MACE-MPA-0 (machine-learned potential) predicts that TaCa2ScO6 (No. 123) has a ΔHf of -3.20 eV/atom.
GGA-PBEsol gives Ca2TeF2 (No. 164) (remark: doubtful) a hole effective mass (harmonic mean over directions) of 0.572 m_0.
TM gives PtCu (No. 51) a calculated bandgap energy of 0.00 eV.
Measurements on FeLiO2 (tetragonal, I41/amd) find an ordered moment of 4.5 μB (for Fe, 77 K). GGA-PBEsol predicts that FeLiO2 (No. 141) (90-degree spiral spin configuration) has an electronic DOS in a window of about ±0.4 eV centered on the Fermi energy of 0.745 states/eV per atom and a maximum local spin moment of 2.576 μB.
Experimentally, C8H4N2 (P21/c) has a = 3.868, b = 7.08, c = 12.127 Å (single crystal, 293 K, single-crystal diffraction, on the paper's own axes). HSE06+D3 predicts that C8H4N2 (P21/c) has a lattice parameter along the a axis of 3.918 Å, a b lattice parameter of 6.957 Å, a unit-cell parameter c of 11.88 Å, a theoretical density of 1.332 g/cm^3, a mean nearest-neighbor separation of 1.147 Å and a β angle of the conventional unit cell of 99.41 degrees.
MS-B86bl predicts that C11b Cr2Al (I4/mmm) has an electronic DOS in a window of about ±0.2 eV centered on the Fermi energy of 0.763 states/eV per atom and an average Fermi velocity of 3.088 10⁵ m/s.
r²SCAN predicts that AuAgK2Se2 (No. 187) (fixed K2AgAuTe2 cell) has a mean nearest-neighbor separation of 3.048 Å and an average distance from the Se site to its 3 nearest neighbors of 2.741 Å.
GGA-PBEsol predicts that Pd4TiGe3 (No. 139) has an elastic stiffness coefficient c33 of 166.8 GPa, an elastic stiffness coefficient c44 of 21.31 GPa, a Voigt-Reuss-Hill Poisson ratio ν_VRH of 0.437, a longitudinal sound speed in the polycrystalline material of 4.359 km s⁻¹, an isotropic aggregate VS of 1.458 km s⁻¹ and a θD from elastic constants of 199.9 K.